SnInLaCa (F-43m) | r2SCAN meta-GGA (remark: without LO-TO splitting) | highest phonon wavenumber at q = 0 (without LO–TO splitting): 156 cm^-1
KZnCl3 (Cmc21) | rVV10 (remark: without LO-TO splitting) | highest phonon wavenumber at q = 0 (without LO–TO splitting): 317 cm^-1
ScCsGeBr₆ (P312), at 2 GPa | r2SCAN meta-GGA (remark: without LO-TO splitting) | highest phonon wavenumber at q = 0 (without LO–TO splitting): 264 cm^-1
GeGaSbSe (P3m1) | SevenNet-0+D3(BJ) (machine-learned potential) (remark: without LO-TO splitting) | highest phonon wavenumber at q = 0 (without LO–TO splitting): 265 cm^-1
ZnCdHg2SeTe3 (Pmm2) | MACE-MPA-0 (machine-learned potential) (remark: without LO-TO splitting) | highest phonon wavenumber at q = 0 (without LO–TO splitting): 157 cm^-1
SrCoO6Br (P312), on the lattice of SrCoO6I | DFT (PBEsol) (remark: without LO-TO splitting) | highest phonon wavenumber at q = 0 (without LO–TO splitting): 670 cm^-1
Fe₂LaP₂ (I4/mmm), at 6 GPa | vdW-DF2 (remark: without LO-TO splitting) | highest phonon wavenumber at q = 0 (without LO–TO splitting): 397 cm^-1
ZrBi₂SrO₆ (R3), at 8 GPa | r2SCAN+D3(BJ)-ATM (remark: without LO-TO splitting) | highest phonon wavenumber at q = 0 (without LO–TO splitting): 655 cm^-1
SO₂Cl₂ (sulfuryl chloride) (Fdd2), at 4 GPa | vdW-DF-cx (remark: without LO-TO splitting) | highest phonon wavenumber at q = 0 (without LO–TO splitting): 1331 cm^-1
BaSiF₆ (barium hexafluorosilicate) (R-3m) | r2SCAN meta-GGA (remark: without LO-TO splitting) | highest phonon wavenumber at q = 0 (without LO–TO splitting): 726 cm^-1
HgCa₂NP (P4/mmm) | PET-OMAD-S (machine-learned potential) (remark: without LO-TO splitting) | highest phonon wavenumber at q = 0 (without LO–TO splitting): 599 cm^-1
MgHg₂PbTe₄ (I-4), on the lattice of CdHg2MgTe4 | DFT (PBEsol) (remark: without LO-TO splitting) | highest phonon wavenumber at q = 0 (without LO–TO splitting): 268 cm^-1
Al₂Zn₂S₂Se₃ (P-3m1) | HSE06+D3 (remark: without LO-TO splitting) | highest phonon wavenumber at q = 0 (without LO–TO splitting): 577 cm^-1
CuGdO₂ (P6₃/mmc) | r2SCAN meta-GGA (remark: without LO-TO splitting) | highest phonon wavenumber at q = 0 (without LO–TO splitting): 727 cm^-1
L21 AlRu₂Nb | PET-OMat-S (machine-learned potential) (remark: without LO-TO splitting) | highest phonon wavenumber at q = 0 (without LO–TO splitting): 294 cm^-1
anatase (titanium dioxide), +3% shear strain between [001] and [100] | DFT (PBEsol) (remark: without LO-TO splitting) | highest phonon wavenumber at q = 0 (without LO–TO splitting): 620 cm^-1; vs measured: unstrained TiO2 (anatase, I41/amd): highest zone-centre phonon = 639 cm⁻¹ (powder, Raman)
GaZn₂Nb (P4/mmm), -2.25% uniaxial strain along [100], other dimensions held | HSE06 hybrid DFT (remark: without LO-TO splitting) | highest phonon wavenumber at q = 0 (without LO–TO splitting): 264 cm^-1
AlIn₃SbP₃ (Pmm2) | rev-vdW-DF2 (remark: without LO-TO splitting) | highest phonon wavenumber at q = 0 (without LO–TO splitting): 381 cm^-1
layered MoLiO₂ (R-3m) | r2SCAN meta-GGA (remark: without LO-TO splitting) | highest phonon wavenumber at q = 0 (without LO–TO splitting): 660 cm^-1
LaAsS₂ (Cm) | r2SCAN meta-GGA (remark: without LO-TO splitting) | highest phonon wavenumber at q = 0 (without LO–TO splitting): 363 cm^-1
KTaO₃ (potassium tantalate) (Cmmm) | DFT (PBEsol) (remark: without LO-TO splitting) | highest phonon wavenumber at q = 0 (without LO–TO splitting): 812 cm^-1; vs measured: KTaO3 (phase not stated): highest zone-centre phonon = 837 cm⁻¹ (12 K, LO4 mode, infrared)
MgGeO₃ (magnesium metagermanate) (C2/m) | rigid-ion Morse (force field) (remark: without LO-TO splitting) | highest phonon wavenumber at q = 0 (without LO–TO splitting): 886 cm^-1; vs measured: MgGeO3 (R-3): highest zone-centre phonon = 722 cm⁻¹ (powder, Raman and infrared spectroscopy)
YAl2 (P6/mmm), -1% biaxial strain in the (0001) plane | HSE06 hybrid DFT (remark: without LO-TO splitting) | highest phonon wavenumber at q = 0 (without LO–TO splitting): 383 cm^-1
GeSb2Se2Te2 (R-3m), +1% biaxial strain in the (10-10) plane | DFT (PBEsol) (remark: without LO-TO splitting) | highest phonon wavenumber at q = 0 (without LO–TO splitting): 174 cm^-1